the scandium niobium boride ScNb₂B₆ (space group #191) was studied in GGA-PBEsol, where its formation enthalpy equals -0.92 eV/atom.
Cs6Au2IBr3 (space group C2) was studied in GGA-PBEsol, where its wavenumber of the lowest-lying optical phonon at the Brillouin zone centre (negative if imaginary) equals 28.54 cm-1, its average high-frequency dielectric constant equals 3.070 and its directionally averaged long-wavelength refractive index equals 1.752.
Bi2SeO6 (space group Ccce) was studied in GGA-PBEsol (remark: without LO-TO splitting), where its maximum zone-center phonon frequency (no LO-TO splitting) equals 825 cm-1.
beta-As₂Te₃ (biaxially strained by +1.6% in the (0001) plane, cell otherwise fixed) was studied in BEEF-vdW (remark: without LO-TO splitting), where its maximum zone-center phonon frequency (no LO-TO splitting) equals 186 cm-1. In experiments on unstrained As2Te3 (R-3m), the highest zone-centre phonon is 198.3 cm⁻¹ (powder, 295 K, Raman scattering).
the tin silicide SnSi₇ (space group #8) ((001) plane strained biaxially by +0.8%) was studied in evGW0@r2SCAN, where its calculated Eg equals 0.86 eV.
Ti₂TaAu intermetallic (space group #40) (keeping the Ti₂VAu lattice) was studied in r²SCAN, where its EPC constant λ equals 0.369 and its average distance an electron travels between collisions at 300 K equals 4.850 nm.
Within GGA-PBEsol, the magnesium lanthanum indium nitride MgLa₂InN (space group #123) is found to have a C33 of 93.13 GPa, a C44 of 59.09 GPa, a ν (Hill average) of 0.244, a longitudinal sound speed in the polycrystalline material of 4.630 km s⁻¹, a vt (polycrystal) of 2.694 km s⁻¹ and a θD from the mean sound velocity of 312.0 K.
Within GGA-PBEsol, Sc₂MnRu₂Sn intermetallic (space group #164) is found to have a volume per atom of 16.1 Å^3/atom.
Within SevenNet-0 (machine-learned potential), the cesium rubidium magnesium hydride Cs₂RbMg₃H₉ (space group #166) (under uniaxial strain of -3% in the [112̄0] direction, other dimensions fixed) is found to have a strain energy per atom of 1.745 meV per atom and a stress along the uniaxial loading direction (positive for tension) of -1.237 GPa.
Within HSE06, SrSeO₄ (space group #141) is found to have a calculated minimum direct energy gap of 5.864 eV.
Al4P2AsSb (space group P3m1) was studied in r²SCAN, where its calculated minimum direct energy gap equals 0.890 eV.
Within HSE06+D3(BJ), AsOF (space group Pna21) (+3% uniaxial strain along [001], other dimensions held) is found to have a calculated Eg of 5.43 eV.
Within GGA-PBEsol, PdP2 (space group C2/c) (-1.6% uniaxial strain along [001]) is found to have a strain energy per atom of 4.030 meV per atom and a stress along the uniaxial loading direction (positive for tension) of -4.888 GPa.
Within PET-OMAD-S (machine-learned potential), Pt₂Cu₃Ag₃ intermetallic (space group #69) is found to have a VRH shear modulus G of 50.79 GPa, an E_VRH of 138.0 GPa, a highest zone-center phonon frequency of the computed cell of 246.9 cm-1, a ν (Hill average) of 0.358, a longitudinal sound speed in the polycrystalline material of 4.184 km s⁻¹ and a vt (polycrystal) of 1.965 km s⁻¹.
Within AM05, NaRbKAs (space group F-43m) (remark: without LO-TO splitting) is found to have a maximum zone-center phonon frequency (no LO-TO splitting) of 125 cm-1.
Within HSEsol, the platinum telluride PtTe₂ (space group #164) is found to have a calculated Eg of 0.00 eV. Experiment gives PtTe2 (layered 1T, P-3m1) a band gap of 0.5 eV (monolayer, scanning tunneling spectroscopy).